DFT results

According to PBEsol, Mg2LaTaO6 (space group R-3) has an average volume per atom of 12.8 Å³/atom.
At the GFN1-xTB (tight binding) level, 4H-SiC (space group P63mc) (+2.4% biaxial strain in the (0001) plane) shows an average volume per atom of 11.7 Å³/atom. Measurements on unstrained SiC (24-layer polytype, R3m) find a volume of 10.37 Å³/atom (diffraction).
According to AM05, LiNbO3-type TaLiO3 has an average volume per atom of 10.6 Å³/atom. As measured, it has a volume of 10.56 Å³/atom (diffraction).
According to PBE, Sn3MoS8 (space group R-3m, no. 166) (-3.6% biaxial strain in the (11-20) plane) has an average volume per atom of 22.9 Å³/atom.
According to PET-OMat-S (machine-learned potential), GeGa2Se2Te2 (space group I-4m2, no. 119) has an average volume per atom of 25.8 Å³/atom.
At the PBEsol level, ordered Sc0.5Ga0.5N (space group R-3m, no. 166) shows an average volume per atom of 10.3 Å³/atom.
According to GFN1-xTB (tight binding), V2CN (space group P4/mmm, no. 123) has an average volume per atom of 8.5 Å³/atom.
At the PET-OMAD-S (machine-learned potential) level, ordered Ge0.5Si0.5O2 (space group Cmmm, no. 65) (+1.6% biaxial strain in the (001) plane) shows an average volume per atom of 8.8 Å³/atom.
According to LDA, ordered Mg0.25Cd0.75S (space group Amm2, no. 38) has an average volume per atom of 23.3 Å³/atom.
At the PBEsol level, diamond-cubic Ge (space group Fd-3m) shows an average volume per atom of 22.8 Å³/atom. As measured, Ge (Fd-3m) has a volume of 22.64 Å³/atom (298 K, diffraction).
At the LDA level, MnCo2Ti (space group Fm-3m, no. 225) shows an average volume per atom of 11.4 Å³/atom.
At the MACE-MPA-0+D3(BJ) (machine-learned potential) level, Ga2ScN3 (space group P3m1, no. 156) shows an average volume per atom of 12.3 Å³/atom.